Simulation summary

We ran r2SCAN meta-GGA on Cu1 La4 O8 V1 [Cmmm] and found that its largest single-site spin moment (m<sub>max</sub>) is 1.730 μ_B.
We ran revPBE on Ag2MnSnS4 [I-42m] (-2% biaxial strain in the (001) plane) and found that its largest single-site spin moment (m<sub>max</sub>) is 4.049 μ_B.
When La2CoAlO6 [P4/mmm] is calculated with r2SCAN meta-GGA (remark: doubtful), the largest single-site spin moment (m<sub>max</sub>) is 0.000 μ_B.
We ran PBE+U on LiMnO2 [P-1] and found that its largest single-site spin moment (m<sub>max</sub>) is 3.316 μ_B. As measured, LiMnO2 (Pmmn) has an ordered moment of 3.69 μB (for Mn, 11 K, neutron powder diffraction).
We ran PBE+U on Ni2 O6 W1 [P4<sub>2</sub>/mnm] and found that its largest single-site spin moment (m<sub>max</sub>) is 1.500 μ_B.
When Ca1 Ni1 O4 Sn1 [Pnma] is calculated with PBE+U, the largest single-site spin moment (m<sub>max</sub>) is 1.770 μ_B.
When La4 Mn1 O7 [P6<sub>3</sub>mc] is calculated with r2SCAN meta-GGA, the largest single-site spin moment (m<sub>max</sub>) is 4.380 μ_B.
We ran GGA-PBEsol on a free-standing 2D crystal of Bi2 Mn1 Te4 (biaxial strain ε<sub>∥</sub> = -0.8%) and found that its largest single-site spin moment (m<sub>max</sub>) is 4.038 μ_B, its strain energy E<sub>s</sub> is 1.086 meV atom⁻¹ and its average in-plane stress (tensile positive) is -0.802 N/m.
We ran GGA-PBEsol on Br3 Cs1 Ti1 [P6<sub>3</sub>/mmc] ((0001)-plane biaxial strain: +3%, cell clamped out of plane) (remark: doubtful: the k-mesh, or the interpolation on it, may be too coarse) and found that its largest single-site spin moment (m<sub>max</sub>) is 1.055 μ_B.
When Mn1 O4 Pb2 Zn1 [P4/mmm] is calculated with vdW-DF-C09 (remark: not the ground state), the largest single-site spin moment (m<sub>max</sub>) is 3.445 μ_B.
We ran PBE0 on Ba2 La1 O6 Ru1 [C2/m] and found that its largest single-site spin moment (m<sub>max</sub>) is 1.718 μ_B. As measured, it has an ordered moment of 1.96 μB (for Ru, give or take 0.1, by neutron diffraction).
When a sheet of CoBr2 (+1.6% uniaxial strain along a shortest lattice vector) is calculated with revPBE, the largest single-site spin moment (m<sub>max</sub>) is 2.486 μ_B, the strain energy E<sub>s</sub> is -0.629 meV atom⁻¹ and the σ<sub>2D</sub> (uniaxial, tensile positive) is 0.422 N/m.